When ZrSi2C3 [Imm2] (ε_[010] = -3%, uniaxial) is calculated with DFT-PBEsol, the strain energy E_s is 6.506 meV atom⁻¹ and the uniaxial stress (tension positive) is -5.755 GPa.

We ran rVV10 on BiSBr [P2_1/m] (remark: without LO-TO splitting) and found that its highest Γ-point phonon frequency is 245 cm⁻¹. Measurements on BiSBr (Pnma) find a highest zone-centre phonon of 286.7 cm⁻¹ (Raman spectroscopy).

We ran optPBE-vdW on hexagonal WC (ε_[0001] = +0.8%, uniaxial) and found that its lowest Γ-point phonon frequency excluding acoustic modes (imaginary reported as negative) is 541.0 cm⁻¹.

When Ti3AsN2 [P6_3/mmc] is calculated with DFT-HSE06, the computed energy gap is 0.00 eV.

When Ba2IrZnO6 [Fm-3m] is calculated with DFT-HSE06 (remark: not the ground state), the computed energy gap is 1.55 eV.

We ran MGGAC on Na2AuH5 [I4mm] and found that its CBM effective mass is 0.47 m_0.

When FeAsSiO [P4mm] is calculated with PBEsol+SOC (remark: not the ground state), the density of states within about 0.2 eV of the Fermi energy is 0.829 states/eV per atom, the max. atomic spin moment m_s is 3.236 Bohr magnetons and the largest single-atom μ_orb (magnitude) is 0.053 Bohr magnetons.

We ran DFT-HSE06 on Ti4GeC2S [P-6m2] and found that its computed energy gap is 0.00 eV.

We ran DFT-PBEsol on TaNb2Mn3Co3Ga3 [Imm2] and found that its computed energy gap is 0.00 eV.

When KInC2O6 [R-3] (-0.8% biaxial strain in the (0001) plane) is calculated with DFT-PBEsol, the static relative permittivity is 7.3.

We ran HSEsol on ordered Ga0.75Al0.25P [R3m] (ε_[0001] = -2.4%, uniaxial) and found that its computed direct gap E_g,dir is 2.198 eV.

We ran optB86b-vdW on Pt3Rh [Pm-3m] and found that its lowest Γ-point phonon frequency excluding acoustic modes (imaginary reported as negative) is 127.2 cm⁻¹.

We ran GW (G0W0 from r2SCAN) on ZnIn4P4S [R3m] and found that its computed energy gap is 1.37 eV.

We ran DFT-HSE06 on TiGaSi [Cmcm] ([010] axis strained by +1.6%, remaining dimensions unchanged) and found that its density of states within about 0.2 eV of the Fermi energy is 0.363 states/eV per atom, its strain energy E_s is 2.359 meV atom⁻¹ and its uniaxial stress (tension positive) is 3.058 GPa.

When ordered ZnS0.25Se0.5Te0.25 [Pmm2] is calculated with DFT-r2SCAN, the CBM effective mass is 0.14 m_0.

When BaTiO3 [Amm2] (under +1.12% shear between [100] and [001]) is calculated with DFT-PBEsol (remark: without LO-TO splitting), the highest Γ-point phonon frequency is 523 cm⁻¹. Experimentally, unstrained BaTiO3 (Amm2) has a highest zone-centre phonon of 532 cm⁻¹ (Raman scattering).

When In2B2P3As [R3m] is calculated with HISS, the volume per atom is 18.4 Å³ per atom.

When BaGeAs2O8 [C2/m] is calculated with r2SCAN+D3(BJ), the static relative permittivity is 9.7.

When 4H-ZnS [P6_3mc] (ε_[0001] = +0.8%, uniaxial) is calculated with HSE12, the computed direct gap E_g,dir is 3.771 eV. Measurements on unstrained ZnS (4H, P63mc) find a band gap of 3.85 eV.

When scheelite LuNbO4 [I41/a] is calculated with r2SCAN+rVV10, the ΔH_f is -3.49 eV atom⁻¹.

When ordered Mg0.4Zn0.6S0.8Te0.2 [R3m] is calculated with DFT-r2SCAN, the ΔH_f is -1.06 eV atom⁻¹.

When TaB2 [P6_3/mmc] is calculated with DFT-HSE06 (remark: without LO-TO splitting), the highest Γ-point phonon frequency is 907 cm⁻¹.

We ran DFT-r2SCAN on MgSc3O [Pmmm] and found that its computed energy gap is 0.00 eV.

When CsKGaInCl6 [R3] is calculated with DFT-PBEsol, the CBM effective mass is 0.38 m_0.